O8 Pd2 Pt1 Zn2 in C2/m
functional: MACE-MPA-0 (machine-learned potential)
energy of formation: -0.85 eV per atom

Cs2AgCuO4 in Amm2
functional: HISS
remark: doubtful
hole mass (harmonic mean over directions): 2.213 m_e

Be2Zn2STe3 in P-4m2, neutral Te vacancy (next to 4 Zn), 32-atom cell, from the pure elements
functional: HSE06
remark: doubtful: it includes the strain energy of another functional's geometry
defect formation energy: 3.00 eV

Mg2 Pd4 Sn3, (001)-oriented film, thickness ≈ 9 Å, indexed as {0001} in the underlying hexagonal cell, Ga substituted for the outermost Sn
functional: HSE12s
density of states within about 0.2 eV of the Fermi level: 0.381 states/eV per atom

Mn1 O6 Pt3 in Cmmm
functional: r2SCAN
remark: not the ground state
lattice constant a: 7.142 Å
lattice constant b: 10.03 Å
lattice constant c: 3.187 Å

Ge1 La1 Ru1 in P4/nmm
functional: r2SCAN
lattice constant a: 4.339 Å
lattice constant c: 7.076 Å
density: 7.795 g/cm³
mean distance to the nearest neighbour: 2.703 Å
shortest distance between two atoms: 2.518 Å

CoPt3Cu3 in R3m, (11-20) surface, 5.3 Å film
functional: MACE-MPA-0 (machine-learned potential)
surface energy: 1.76 J/m²

La1 Na1 O6 Ti2 in R3, neutral Ti on the La site, supercell of 40 atoms
functional: r2SCAN
net spin moment of the cell: 1 μB
largest spin moment on one atom: 0.540 μB

CoNi2Cu2 in I4mm
functional: r2SCAN
lattice constant a: 2.465 Å
lattice constant c: 17.96 Å
density: 9.232 g/cm³
mean distance to the nearest neighbour: 2.462 Å
mean distance from Co to its 12 nearest neighbours: 2.494 Å

WNi2Cu in P4/mmm, (110) surface, 7.5 Å film
functional: r2SCAN
surface energy: 2.64 J/m²

As1 P1, As-site Ge in a sheet, with 6.25% germanium
functional: HSEsol
ionization potential: 5.91 eV

(010)-oriented Ga1 In3 P3 Sb1 surface in Amm2, film thickness 20.9 Å
functional: HISS
electron affinity: 4.04 eV

Mg2PN3 in Cmc21
functional: B3LYP
computed widest gap near the Fermi level: 5.618 eV
computed gap between filled and empty levels: 5.618 eV
experiment: optical gap = 5.0 eV (at an unstated temperature, by diffuse reflectance spectroscopy)

Lu1 O2 Rb1 in P6<sub>3</sub>/mmc
functional: DD-r²SCANH
computed widest gap near the Fermi level: 6.605 eV
computed gap between filled and empty levels: 6.605 eV

Co3PdNi3 in I4mm
functional: MACE-MPA-0 (machine-learned potential)
elastic constant C44: 130.2 GPa
Poisson's ratio (Hill average): 0.291
longitudinal speed of sound in a polycrystal: 5.987 km/s
transverse speed of sound in a polycrystal: 3.252 km/s
elastic Debye temperature: 475.8 K

Mn1 Ni1 S1 Te1 in R3m, 2D sheet, 2 layers thick
functional: rVV10
computed band gap: 0.00 eV